Simulation summary

AlInGaAsP2 [C2221] | GGA-PBEsol | reciprocal of the direction-averaged inverse hole effective mass 0.212 mₑ | GH 39.64 GPa | Young's modulus E in the Hill approximation 100.9 GPa | maximum phonon frequency at Γ (simulation cell) 419.3 cm-1 | excess enthalpy over a mechanical mixture of I4̄m2 In₂GaAsP₂ and I4̄m2 Al₂GaAsP₂ -0.873 meV per atom | VRH Poisson's ratio 0.273
Cs₂LiYBr₆ [Fm3̄m, cubic] | r²SCAN | volume 33.9 A^3/atom
Sc2RuNi [P4/mmm] | PBEsol+SOC | calculated E_gap 0.00 eV
Mo₂C [R3̄m, rhombohedral] | GGA-PBEsol (remark: without LO-TO splitting) | top zone-centre optical mode 656 cm-1
Sn3InO [Pm-3m], -1% biaxial strain in the (001) plane | LDA (remark: without LO-TO splitting) | top zone-centre optical mode 98 cm-1
CrB-type YSi [Cmcm, orthorhombic] | rMS-RPBEl | density of states within about 0.2 eV of the Fermi energy 0.508 states/eV per atom | Fermi-surface average of vF 4.449 10⁵ m/s
2H-Si₀.₅Ge₀.₅, ε_biax = -2.4% in the (0001) plane | PBEsol on HSE06 bands + SOC | cross-plane electron mobility (normal to the strained plane, 300 K) 636.0 cm² V⁻¹ s⁻¹
Ta₂RuAl₃ [R3̄m, rhombohedral] | HSE06 | elastic stiffness constant C33 373.9 GPa | elastic stiffness constant C44 130.0 GPa | VRH Poisson's ratio 0.260 | longitudinal wave speed cL in a polycrystal 5.938 km/s | speed of sound (shear waves, polycrystal) 3.384 km/s | θD from elastic constants 451.8 K
BaCO₃ [R3m, rhombohedral] | HSEsol | volume 14.6 A^3/atom [measured: BaCO3 (Pnma): volume 15.22 Å³/atom (diffraction)]
TiZrSnSe6 [R3] | optB86b-vdW (remark: doubtful: it includes the strain energy of another functional's geometry) | formation energy from the elements -0.89 eV per atom
Tl₂SiCl₆ [Fm3̄m, cubic] | GGA-PBEsol | reciprocal of the direction-averaged inverse hole effective mass 0.789 mₑ | GH 9.85 GPa | Young's modulus E in the Hill approximation 25.26 GPa | elastic stiffness constant C11 28.42 GPa | elastic stiffness constant C12 14.82 GPa
In₂B₃Sb₅ [R3m, rhombohedral] | LDA (remark: doubtful) | density of states within about 0.2 eV of the Fermi energy 0.416 states/eV per atom
Sr₂Cd₄AlInSi₂ [C2, monoclinic] | GGA-PBEsol | density of states within about 0.2 eV of the Fermi energy 0.229 states/eV per atom | GH 34.00 GPa | Young's modulus E in the Hill approximation 84.64 GPa | VRH Poisson's ratio 0.245 | longitudinal wave speed cL in a polycrystal 4.125 km/s | speed of sound (shear waves, polycrystal) 2.399 km/s
CoGa [P213] | PBEsol+DMFT | max. long-lived d moment (PM state) 0.331 Bohr magnetons | instantaneous d-shell moment (maximum over sites) 1.418 Bohr magnetons | mass enhancement m*/m 1.626
Na₃Ba₂CaP₂As [Amm2, orthorhombic] | GGA-PBEsol | me* 0.36 mₑ
ordered HgS₀.₅Se₀.₅ [I4̄2d, tetragonal] | GGA-PBEsol (remark: doubtful: two programs disagree under PBEsol) | volume 27.0 A^3/atom
BaIr₂As₂ [I4/mmm, tetragonal] | GGA-PBEsol | lowest optical-branch frequency at the BZ center (negative for an imaginary mode) 78.98 cm-1 | 300 K lattice-scattering resistivity in the basal plane 53.08 μΩ-cm | phonon-limited resistivity along the c axis at 300 K 41.46 μΩ-cm | electron-phonon coupling constant λ 0.665 | electronic mean free path at T = 300 K 3.263 nm
ZrS2 [R-3m], -1.5% biaxial strain in the (0001) plane | rev-vdW-DF2 | strain energy Es 5.311 meV per atom | mean in-plane stress (negative in compression) -2.398 GPa
NaBeAs [P4/nmm, tetragonal] | r²SCAN | ε(0) 12.7
Ti2TaCN2 [Imm2] | GGA-PBEsol | lowest optical-branch frequency at the BZ center (negative for an imaginary mode) 168.1 cm-1 | electron-phonon coupling constant λ 0.590 | electronic mean free path at T = 300 K 5.085 nm
Ta₂WRu [Fm3̄m, cubic] | mBEEF | density of states within about 0.2 eV of the Fermi energy 0.383 states/eV per atom | Fermi-surface average of vF 4.054 10⁵ m/s
alpha-TiPt, ε_biax = +2% in the (001) plane | r2SCAN+SOC | calculated E_gap 0.00 eV
Ag₂In [Cmcm, orthorhombic], ε_biax = -1.5% in the (001) plane | r²SCAN (remark: doubtful: the k-mesh, or the interpolation on it, may be too coarse) | strain along the (001) plane normal 1.620 %
Sr₂Sc₂InGa [Imma, orthorhombic] | PET-MAD-S 1.6 (machine-learned potential) | volume 30.3 A^3/atom
GeAs₂Te₄ [R3̄m, rhombohedral], ε_biax = -1.2% in the (0001) plane | LDA | lowest optical-branch frequency at the BZ center (negative for an imaginary mode) 27.65 cm-1
ScPOTeSe₂ [P1, triclinic] | r²SCAN (remark: without LO-TO splitting) | top zone-centre optical mode 943 cm-1
antiperovskite Sc3InN [Pm-3m] | r²SCAN | density of states within about 0.2 eV of the Fermi energy 0.475 states/eV per atom
Mo₂SSeTe₂ [R3m, rhombohedral], ε_biax = +2.4% in the (0001) plane | rVV10 (remark: doubtful: two programs disagree under rVV10) | strain energy Es 13.35 meV per atom
NiAs-type BaO [P63/mmc], started as P63/mmc | r²SCAN (remark: without LO-TO splitting) | top zone-centre optical mode 432 cm-1 [measured: BaO (Fm-3m): highest zone-centre phonon 146 cm⁻¹ (infrared TO mode)]
GaAl₂As₃ [Pmn2₁, orthorhombic] | GGA-PBEsol (remark: doubtful) | me* 0.32 mₑ
AlPbO₃ [P3̄1m, trigonal] | r²SCAN | volume 14.9 A^3/atom
YCrF6 [R-3], -1.5% biaxial strain in the (0001) plane | WC | maximum atom-resolved spin moment 2.689 Bohr magnetons